GeSiCSn (space group Pmm2)
functional: revPBE
average DOS within approximately ±0.2 eV of the Fermi level: 0.256 states/eV per atom
⟨vF⟩: 8.631 10⁵ m/s

AlTaO4 (space group P2/c)
functional: HSE06@PBE
calculated Eg: 5.44 eV

delta-LiAlO2
functional: DFT-PBEsol
electron effective mass: 0.45 m_0

Ag5CuSn2 (space group #25), (010)-plane biaxial strain: -3%
functional: DFT-PBE
remark: doubtful
E_strain: 10.40 meV atom⁻¹

Zn3InGaO6 (space group #160), +1.5% strain applied along the [0001] axis
functional: PET-MAD-S 1.6 (machine-learned potential)
mean atomic volume: 11.8 Å^3/atom

Ga2AlBi3 (space group I-4m2)
functional: DFT-PBEsol
remark: doubtful
average DOS within approximately ±0.2 eV of the Fermi level: 0.074 states/eV per atom

AgGaS2 (space group #160)
functional: MACE-MPA-0 (machine-learned potential)
mean atomic volume: 19.6 Å^3/atom
experiment: AgGaS2 (I-42d): volume 21.15 Å³/atom (diffraction)

C54 TiSi2 (space group Fddd)
functional: DFT-r2SCAN
average DOS within approximately ±0.2 eV of the Fermi level: 0.342 states/eV per atom
melting temperature Tm: 1746 K
experiment: melting point 1500 °C, or 1773 K (C54)

CrN (space group #139)
functional: BLYP
mean atomic volume: 9.3 Å^3/atom
experiment: CrN (Fm-3m): volume 8.92 Å³/atom (diffraction)

Lu2Si2O7 (space group #12), -2.4% strain applied along the [100] axis
functional: PBE0@PBE
calculated Eg: 7.52 eV
experiment: unstrained Lu2Si2O7 (C2/m): optical gap 7.15 eV (10 K, exciton peak in synchrotron VUV luminescence excitation)

MgSnO2 (space group P4mm)
functional: rev-vdW-DF2
mean atomic volume: 18.0 Å^3/atom

MoCrTe6 (space group #225)
functional: PET-OMat-S (machine-learned potential)
mean atomic volume: 38.3 Å^3/atom

NiO2, atomically thin sheet, under an in-plane biaxial strain of +1.5%
functional: PW91
lowest zone-center optical phonon frequency (negative if imaginary): 470.9 1/cm

Si-XII
functional: HSE03
remark: doubtful: so small a gap may close between the k-points
calculated Eg: 0.08 eV
experiment: Si (phase not stated): band gap 1.12 eV (indirect, intrinsic)

Ge3Si3N8 (space group R3)
functional: PBE0@PBE
calculated Eg (direct): 5.434 eV

hexagonal La2O3, (0001)-plane biaxial strain: -2%
functional: DFT-PBEsol
mean atomic volume: 15.7 Å^3/atom
experiment: unstrained La2O3 (Ia-3): volume 18.62 Å³/atom (diffraction)